Computed values

V$_2$InSn$_2$ in Cmce
functional: DFT (r2SCAN)
shortest V–Sn distance: 2.72 Å
shortest V–In distance: 2.84 Å

CoNi$_{14}$Pd in Amm2
functional: DFT (r2SCAN)
Pd NQCC (absolute value): 8.45 MHz
highest zero-field quadrupole resonance frequency of the Pd nuclei: 2.33 MHz

C$_8$H$_7$BrO$_3$ in C2/c
functional: r2SCAN + spin-orbit coupling
valence-band spin splitting: 0.00 meV
VB spin-splitting coefficient α: 0.00 eV Å
conduction-band spin splitting: 0.00 meV
spin-splitting strength α in the conduction band: 0.00 eV Å

LaCuAl$_{11}$ in C2/m
functional: DFT (r2SCAN)
La 5d orbital occupancy per atom: 2.4
barycentre of the filled part of the La 5d band referenced to the Fermi energy: -2.74 eV
La 4f orbital occupancy per atom: 0.2
barycentre of the filled part of the La 4f band referenced to the Fermi energy: -1.11 eV
Cu 3d orbital occupancy per atom: 9.7
barycentre of the filled part of the Cu 3d band referenced to the Fermi energy: -4.08 eV

Y$_2$TiS$_5$ in Pnma
functional: DFT (r2SCAN)
bulk elastic modulus: 91 GPa

Zr$_2$Ti$_3$Ga$_4$ in P2$_1$/c
functional: DFT (r2SCAN)
maximum spin moment within an atomic sphere: 0.93 μB
energy of the lowest competing magnetic order relative to the lowest altermagnetic order: -71 meV per magnetic atom

La3Ti2O4N3 in I-4m2
functional: DFT (r2SCAN)
shortest Ti–N distance: 1.92 Å
shortest Ti–O distance: 1.98 Å
shortest La–O distance: 2.36 Å
shortest La–N distance: 2.60 Å

Ti$_2$Pd$_5$Cu in I4/mmm
functional: DFT (r2SCAN)
reflectance at 450 nm: 61 %
reflectance at 550 nm: 64 %
reflectance at 633 nm: 66 %
reflectance at 650 nm: 66 %

Ti$_2$TaAl in Cmcm
functional: DFT (r2SCAN)
second-order elastic constant C$_{44}$: 53.8 GPa
second-order elastic constant C$_{55}$: 83.2 GPa
second-order elastic constant C$_{66}$: 60.9 GPa

LaPt2Ga in P63/mmc
functional: DFT (r2SCAN)
real part of the dielectric function at 633 nm: -2.8
imaginary part of the relative permittivity at 633 nm: 9.5

UH8C14O6 in C2/m, No. 12
functional: r2SCAN+rVV10 shifted to the HSE06 gap
refractive index in the long-wavelength limit: 1.89
ε$_∞$: 3.56
RI at 589 nm: 1.99
static electronic birefringence: 0.577
birefringence value (Δn) at λ = 589 nm: 0.750
direct absorption onset at α = 1 μm⁻¹: 3.02 eV

Zr$_3$CuZn$_2$ in P4/mmm
functional: DFT (r2SCAN)
enthalpy of formation: -0.24 eV atom⁻¹

Tl$_3$CeSb$_2$Se$_6$ in C2/m
functional: r2SCAN+rVV10
energy above the convex hull: 8 meV per atom
energy of cohesion: 3.54 eV atom⁻¹
ρ: 6.97 g/cm^3
formation enthalpy with spin-orbit coupling: -0.743 eV atom⁻¹

VRh$_4$Zn$_3$ in R$\bar{3}$m
functional: DFT (r2SCAN)
CIE 1976 lightness: 83
CIE a*: 2
yellowness (b*): -2
colour coordinate C* (CIELAB): 2

MgZr2As2 in P4/mbm
functional: DFT (r2SCAN)
reflectance at 450 nm: 48 %
reflectance at 550 nm: 44 %
reflectance at 633 nm: 47 %
reflectance at 650 nm: 48 %

Ta$_4$CuGe in I422
functional: DFT (r2SCAN)
Ge 4p orbital occupancy per atom: 3.1
barycentre of the filled part of the Ge 4p band referenced to the Fermi energy: -4.26 eV

CoNiPt2 in Cmmm
functional: DFT (r2SCAN)
CIE 1976 lightness: 84
CIE a*: 2
yellowness (b*): 1
colour coordinate C* (CIELAB): 2

Y$_3$Pt$_8$In in R3m
functional: DFT (r2SCAN)
volume: 18.5 Å^3/atom

Sm$_3$CuGeS$_7$ in P6$_3$
functional: DFT (r2SCAN)
m$_e$* in the ab plane: 0.88 m_e
m$_e$* along c: 0.69 m_e

Li$_4$V$_2$OF$_7$ in Cm
functional: r2SCAN+U
avg. Bader charge (Li): 0.92 e
avg. Bader charge (V): 1.78 e
avg. Bader charge (O): -1.30 e
avg. Bader charge (F): -0.85 e

Hf2TiNiRh2Al3 in Amm2
functional: DFT (r2SCAN)
mean imaginary dielectric constant ε₂ due to interband transitions at wavelengths of 800 to 2500 nm: 37

CaAg$_2$Ga$_3$ in C2/m
functional: DFT (r2SCAN)
volume: 19.4 Å^3/atom

Au$_5$In$_2$Al in Cm
functional: DFT (r2SCAN)
real part of the dielectric function at 633 nm: -18
imaginary part of the relative permittivity at 633 nm: 21

BaYOsO$_6$ in P312
functional: DFT (r2SCAN)
m$_h$* (ab plane): 8.6 m_e
c-axis hole effective mass: 4.9 m_e

Ca2AgRuO6 in R3
functional: DFT (r2SCAN)
energy above the convex hull: 80 meV per atom
energy of cohesion: 4.78 eV atom⁻¹
ρ: 5.10 g/cm^3

Sc$_5$Sb$_4$Te in Immm
functional: r2SCAN+rVV10
unscreened plasma frequency: 3.03 eV
rms Fermi velocity ⟨v_F²⟩^(1/2): 5.94 ×10⁵ m/s
λ × ρ$_0$: 32.9 ×10⁻¹⁶ Ω m²
lowest plasma frequency ω$_p$: 2.79 eV
plasma frequency along the direction where it is highest: 3.27 eV
ρλ along the most favorable axis: 28.7 ×10⁻¹⁶ Ω m²

HoSeF in Pnma
functional: DFT (r2SCAN)
shortest Ho–F distance: 2.25 Å
shortest Ho–Se distance: 2.81 Å

Li2CeSbS4 in Imma
functional: r2SCAN shifted to the HSE06 gap
refractive index in the long-wavelength limit: 2.51
ε$_∞$: 6.29
RI at 589 nm: 2.64
static electronic birefringence: 0.032
birefringence value (Δn) at λ = 589 nm: 0.046
direct absorption onset at α = 1 μm⁻¹: 2.62 eV

Li2CaHfF8 in I-4
functional: DFT (r2SCAN)
cohesive energy with SOC: 5.38 eV atom⁻¹

KHg$_2$MnCl$_8$ in P$\bar{1}$
functional: r2SCAN+U+rVV10 shifted to the HSE06 gap
refractive index at 589 nm at 47° to the c axis: 1.95
n (λ = 589 nm, E at 27° to b): 2.14
refractive index at 589 nm in a direction 30° from the a axis: 2.22

C5H5ClNO4Re in P21/c
functional: r2SCAN+rVV10
volume: 11.9 Å^3/atom
experimental value: volume = 12.49 Å³/atom (170 K, diffraction)

ZrV$_2$B$_2$ in I4/mmm
functional: DFT (r2SCAN)
electronic DOS at the Fermi energy: 0.42 per eV per atom